an optimally tuned hybrid (PBE-based) run on orthorhombic GaAl2N3 (space group Cmc21) finished: tuned short-range Fock exchange fraction α = 27.0 %, second central moment of the Wannier function used in the tuning procedure = 1.30 Å²
vdW-DF3-opt2 run on monoclinic ZrS3 (space group P21/m) finished: heat of formation = -1.34 eV/atom; vs observed: formation enthalpy = -1.606 eV/atom (powder, assessed value from Chemical Thermodynamics of Zirconium)
RPA on RPBE's orbitals, for r²SCAN's lowest face run on cubic Li2RuAl (space group F-43m) finished: surface energy γ (RPA) = 1.22 J/m2
r²SCAN run on hexagonal Co3GaGe2 (space group P6/mmm) finished: V/N = 13.7 Å³/atom
r²SCAN run on triclinic K2ZrO2(O2) (space group P-1) finished: V/N = 16.8 Å³/atom
r²SCAN+U+rVV10 run on monoclinic LiCuO2 (space group P21/m) finished: density ρ = 4.63 g cm⁻³, energy relative to competing phases = 29 meV per atom
HSE06 run on tetragonal PbTiO4 (space group I41md) finished: total magnetic moment per atom = 0.00 μB per atom
HSE06, as a correction to r²SCAN+U+rVV10 run on orthorhombic Ni2(Se2O7)(SeO4) (space group Amm2), (010) surface plane finished: IP (HSE06) = 9.93 eV, HSE06 electron affinity of the most stable surface = 5.65 eV